Computed values

formula, symmetry, system, measured, method, remark, result
In2AsN, P4/mmm, at 2 GPa, -, GGA-PBEsol, without LO-TO splitting, highest-frequency Γ mode without LO–TO splitting 265 1/cm
B1 CaO, -, biaxially strained by -3% in the (111) plane, "unstrained CaO (Fm-3m): volume = 13.92 Å³/atom (300 K, diffraction)", AM05, -, volume 13 Å3/atom
monoclinic ZnPbAsSb, Cc, at the lattice parameters of ZnSnAsSb, -, PET-MAD-S 1.6 (machine-learned potential), without LO-TO splitting, highest-frequency Γ mode without LO–TO splitting 262 1/cm
tetragonal V₃S₂, I4/mmm, -, -, HSE06+D3(BJ), doubtful: it relaxed to a cell whose proportions differ from the given one's by over 8%, bulk elastic modulus 142 GPa
tetragonal PH₄Br, P4/nmm, +4.5% [100]/[001] shear strain, -, HSE06+D3, without LO-TO splitting, highest-frequency Γ mode without LO–TO splitting 2506 1/cm
Nb₂GaC MAX phase, P6₃/mmc, -, -, r2SCAN+D3(BJ)-ATM, -, computed energy band gap 0.0 eV
tetragonal Sr₂Pd, I4/mmm, -, -, MACE-MPA-0 (machine-learned potential), -, volume 35 Å3/atom
ilmenite LiNbO₃, -, +4.5% [11̄00]/[112̄0] shear strain, -, GGA-PBEsol, -, ΔE vs. the undeformed cell 3.836 meV per atom; tangential stress 2.458 GPa
tetragonal Ti₂W, I4/mmm, biaxially strained by -3% in the (001) plane, -, PBEsol+DMFT, -, maximum dynamically screened moment of a d shell in the paramagnetic state 0.211 μ_B; highest instantaneous on-site magnetic moment of the d electrons 1.632 μ_B; mass enhancement factor 1.158
rhombohedral NaTiFeBiO₆, R3, -, -, GGA-PBEsol, -, magnetic moment per atom 0.2 μ_B/atom
rhombohedral Mg₃Sc₂, R3̄m, -, -, r2SCAN+SOC, -, volume 24 Å3/atom
LuAlCO, P63mc, -, -, r²SCAN, -, volume 13 Å3/atom
AgInSn, Amm2, -, -, HSE, -, computed energy band gap 0.0 eV
γ-InSe, R3m, -, smallest direct gap = 1.35 eV (rhombohedral), B1WC, -, computed smallest direct gap 1.101 eV
rhombohedral MgCdS₂, R3m, -, -, r²SCAN, -, volume 24 Å3/atom
L12 MnPt3, Pm-3m, -, ordered moment = 3.6 μB (for Mn), GGA-PBEsol, -, density of electronic states g(E) within roughly 0.2 eV on either side of the Fermi level 0.797 states/eV per atom; ⟨v_F⟩ 3.965 10⁵ m/s; spin polarisation near the Fermi level 28.45 %; maximum site-projected spin moment 3.683 μ_B